Calculations on trigonal Rh3ZrLu2 (P-3m1, No. 164) with GGA-PBE yield a V/N of 18.7 Å³ per atom.
With a learned potential, harmonic, on a structure that the potential relaxed and DFT didn't, we obtain for tetragonal CdK2SiS4 (I-42m, No. 121) a frequency of the softest zone-centre optic mode with a machine-learning interatomic potential (negative when imaginary) of 80 cm⁻¹, a MLIP highest zone-center phonon frequency without the non-analytical correction of 510 cm⁻¹, a minimum phonon frequency over cell-doubling q-points with a machine-learned interatomic potential (negative values denote imaginary frequencies) of 34 cm⁻¹, a largest imaginary phonon frequency from a machine-learning potential (given as negative, 0 if none) of 0 cm⁻¹, a phonon ω_max (MLIP) of 556 cm⁻¹ and an average phonon frequency from a machine-learning interatomic potential of 213 cm⁻¹.
With HSE06, we obtain for KLiWO4 (P63) a calculated direct gap E_g^dir of 6.25 eV.
With r²SCAN, we obtain for CrB (Cmcm) a bulk modulus B of 273 GPa. In the lab, it shows a bulk modulus of 269 GPa (powder, X-ray diffraction under hydrostatic compression).
Calculations on Li3CuO3 (P42/mnm) with the Bethe-Salpeter equation (on r²SCAN's bands) yield a lowest singlet exciton binding energy from the Bethe–Salpeter equation of 1.633 eV, a splitting between the lowest singlet and the lowest bright exciton of 551 meV, an offset above S_1 of the lowest singlet exciton that is not optically dark of 51 meV, a total oscillator strength f_tot of the first bright exciton of 0.31 per nm³, an oscillator strength of the first bright exciton along its strongest polarization direction of 0.5 per nm³ and an exciton singlet–triplet splitting of 601.9 meV.
With r²SCAN, we obtain for orthorhombic Mn3As (Cmcm, No. 63) a ΔE_f of -0.12 eV per atom.
Calculations on rhombohedral ZrPbO3 (R3c, No. 161) with vdW-DF-cx yield a magnetic moment of 0.00 μ_B/atom.
With r²SCAN+U+rVV10, we obtain for tetragonal TiCrBr6 (P4_2/m, No. 84) a calculated direct gap E_g^dir of 1.50 eV.
With r²SCAN+D4, we obtain for ZnMoO4 (R-3) a ΔE_f of -1.93 eV per atom. Experimentally, ZnMoO4 (P-1) has a formation enthalpy of -1139.7 kJ/mol.
With r²SCAN, we obtain for monoclinic BaCaC2O6 (P2_1/m, No. 11) a mass density of 3.70 g/cm3, a ΔE vs. competing phases of -3 meV atom⁻¹ and a cohesive energy E_c of 6.08 eV per atom. Experiment gives BaCaC2O6 (P21/m) a density of 3.66 g/cm³ (barytocalcite).
With HSEsol, we obtain for Li3NbSeS3 (I-43m) a calculated band gap of 1.88 eV.
With GGA-PBE, we obtain for Y2Hf5O13 (P1) a mass density of 8.71 g/cm3 and a cohesive energy E_c of 7.52 eV per atom.